At the PBEsol level, Nb2Rh3Zn in P4/mmm shows an elastic tensor component C$_{33}$ of 309.2 GPa, an elastic tensor component C$_{44}$ of 107.5 GPa, a Voigt-Reuss-Hill Poisson ratio ν$_{VRH}$ of 0.338, a polycrystalline longitudinal sound velocity of 5.618 km/s, an aggregate shear-wave velocity V$_{S}$ of 2.781 km/s and a θ$_{D}$ from elastic constants of 379.9 K.
At the r2SCAN level, Ca2ZrPbO6 in R3 shows an elastic tensor component C$_{33}$ of 179.7 GPa, an elastic tensor component C$_{44}$ of 66.33 GPa, a Voigt-Reuss-Hill Poisson ratio ν$_{VRH}$ of 0.300, a polycrystalline longitudinal sound velocity of 6.279 km/s, an aggregate shear-wave velocity V$_{S}$ of 3.356 km/s and a θ$_{D}$ from elastic constants of 466.8 K.
At the PBEsol level, V$_{2}$Mn$_{3}$CoSi$_{2}$ in R3m shows an elastic tensor component C$_{33}$ of 469.8 GPa, an elastic tensor component C$_{44}$ of 146.4 GPa, a Voigt-Reuss-Hill Poisson ratio ν$_{VRH}$ of 0.270, a polycrystalline longitudinal sound velocity of 7.993 km/s, an aggregate shear-wave velocity V$_{S}$ of 4.489 km/s and a θ$_{D}$ from elastic constants of 671.5 K.
At the PBEsol level, TiTa4Mo5 in P4/mmm shows an elastic tensor component C$_{33}$ of 345.6 GPa, an elastic tensor component C$_{44}$ of 44.73 GPa, a Voigt-Reuss-Hill Poisson ratio ν$_{VRH}$ of 0.374, a polycrystalline longitudinal sound velocity of 4.960 km/s, an aggregate shear-wave velocity V$_{S}$ of 2.226 km/s and a θ$_{D}$ from elastic constants of 295.9 K.
According to PBEsol, BaGe$_{3}$ in I4/mmm has an elastic tensor component C$_{33}$ of 110.0 GPa, an elastic tensor component C$_{44}$ of 38.39 GPa, a Voigt-Reuss-Hill Poisson ratio ν$_{VRH}$ of 0.203, a polycrystalline longitudinal sound velocity of 4.065 km/s, an aggregate shear-wave velocity V$_{S}$ of 2.481 km/s and a θ$_{D}$ from elastic constants of 285.1 K. As measured, BaGe3 (I4/mmm) has a Debye temperature of 266 K (polycrystal, calorimetric, normal-state heat capacity).
At the PBEsol level, HfTaSi in P4/mbm shows an elastic tensor component C$_{33}$ of 314.5 GPa, an elastic tensor component C$_{44}$ of 152.6 GPa, a highest zone-center phonon frequency of the computed cell of 410.4 cm^-1, a Voigt-Reuss-Hill Poisson ratio ν$_{VRH}$ of 0.223, a polycrystalline longitudinal sound velocity of 5.238 km/s and an aggregate shear-wave velocity V$_{S}$ of 3.129 km/s.
At the PBEsol level, Mo4Cr in I4/m shows an elastic tensor component C$_{33}$ of 492.9 GPa, an elastic tensor component C$_{44}$ of 102.0 GPa, a Voigt-Reuss-Hill Poisson ratio ν$_{VRH}$ of 0.309, a polycrystalline longitudinal sound velocity of 6.640 km/s, an aggregate shear-wave velocity V$_{S}$ of 3.493 km/s and a θ$_{D}$ from elastic constants of 476.2 K.
According to PBEsol, ordered Sr$_{0.5}$Ca$_{1.5}$Zn in P4mm has an elastic tensor component C$_{33}$ of 35.44 GPa, an elastic tensor component C$_{44}$ of 16.21 GPa, a Voigt-Reuss-Hill Poisson ratio ν$_{VRH}$ of 0.234, a polycrystalline longitudinal sound velocity of 3.871 km/s, an aggregate shear-wave velocity V$_{S}$ of 2.283 km/s and a θ$_{D}$ from elastic constants of 241.1 K.
At the PBEsol level, Y$_{3}$RhGa$_{3}$Si$_{2}$ in P$\bar{6}$2m shows an elastic tensor component C$_{33}$ of 196.7 GPa, an elastic tensor component C$_{44}$ of 95.87 GPa, a Voigt-Reuss-Hill Poisson ratio ν$_{VRH}$ of 0.230, a polycrystalline longitudinal sound velocity of 5.643 km/s, an aggregate shear-wave velocity V$_{S}$ of 3.343 km/s and a θ$_{D}$ from elastic constants of 415.7 K.
At the PBEsol level, Pd$_{2}$Zn$_{5}$ in P4/mbm shows an elastic tensor component C$_{33}$ of 230.8 GPa, an elastic tensor component C$_{44}$ of 29.38 GPa, a Voigt-Reuss-Hill Poisson ratio ν$_{VRH}$ of 0.357, a polycrystalline longitudinal sound velocity of 4.505 km/s, an aggregate shear-wave velocity V$_{S}$ of 2.125 km/s and a θ$_{D}$ from elastic constants of 290.9 K.
At the PBEsol level, Co2AuCu3Sn6 in P312 shows an elastic tensor component C$_{33}$ of 189.1 GPa, an elastic tensor component C$_{44}$ of 62.08 GPa, a Voigt-Reuss-Hill Poisson ratio ν$_{VRH}$ of 0.325, a polycrystalline longitudinal sound velocity of 4.230 km/s, an aggregate shear-wave velocity V$_{S}$ of 2.154 km/s and a θ$_{D}$ from elastic constants of 272.9 K.
At the PBEsol level, AgBiF$_{4}$ in P4/mmm shows an elastic tensor component C$_{33}$ of 104.0 GPa, an elastic tensor component C$_{44}$ of 14.24 GPa, a Voigt-Reuss-Hill Poisson ratio ν$_{VRH}$ of 0.366, a polycrystalline longitudinal sound velocity of 3.922 km/s, an aggregate shear-wave velocity V$_{S}$ of 1.805 km/s and a θ$_{D}$ from elastic constants of 245.4 K.
According to PBEsol, YNi$_{2}$Cu$_{4}$ in I4/mmm has an elastic tensor component C$_{33}$ of 270.1 GPa, an elastic tensor component C$_{44}$ of 50.35 GPa, a Voigt-Reuss-Hill Poisson ratio ν$_{VRH}$ of 0.337, a polycrystalline longitudinal sound velocity of 5.120 km/s, an aggregate shear-wave velocity V$_{S}$ of 2.539 km/s and a θ$_{D}$ from elastic constants of 360.0 K.
According to r2SCAN, Hf2Ni2AlAs in I-42d has an elastic tensor component C$_{33}$ of 253.7 GPa, an elastic tensor component C$_{44}$ of 84.60 GPa, a Voigt-Reuss-Hill Poisson ratio ν$_{VRH}$ of 0.255, a polycrystalline longitudinal sound velocity of 5.211 km/s, an aggregate shear-wave velocity V$_{S}$ of 2.987 km/s and a θ$_{D}$ from elastic constants of 386.6 K.
At the PBEsol level, Ag$_{6}$Al in R$\bar{3}$ shows an elastic tensor component C$_{33}$ of 189.6 GPa, an elastic tensor component C$_{44}$ of 25.18 GPa, a Voigt-Reuss-Hill Poisson ratio ν$_{VRH}$ of 0.391, a polycrystalline longitudinal sound velocity of 4.012 km/s, an aggregate shear-wave velocity V$_{S}$ of 1.699 km/s and a θ$_{D}$ from elastic constants of 224.9 K.
At the HSE06 level, RuRhNiAl$_{3}$ in P4mm shows an elastic tensor component C$_{33}$ of 382.1 GPa, an elastic tensor component C$_{44}$ of 111.0 GPa and a Voigt-Reuss-Hill Poisson ratio ν$_{VRH}$ of 0.257.